| compound | space group | system | method | remark | result | experimental value |
|---|---|---|---|---|---|---|
| In2GaAlO6 | Cm | - | MS2 | doubtful: it includes the strain energy of another functional's geometry | energy of formation -1.94 eV/atom | - |
| zirconium titanate | #119 | - | GGA-PBE | - | lowest optical phonon at the zone centre (negative if imaginary) -168.3 cm⁻¹; mean electronic relative permittivity 5.591 | - |
| orthorhombic LaTiO3 | Pnma | -0.75% biaxial strain in the (001) plane | GGA-PBEsol | - | calculated band gap 0.00 eV | unstrained LaTiO3 (Pnma): band gap = 0.2 eV (300 K, optical conductivity) |
| AgCu3Ni2Sn2 | Amm2 | -3% biaxial strain in the (010) plane | LDA | - | density of states within about 0.2 eV of the Fermi level 0.446 states/eV per atom | - |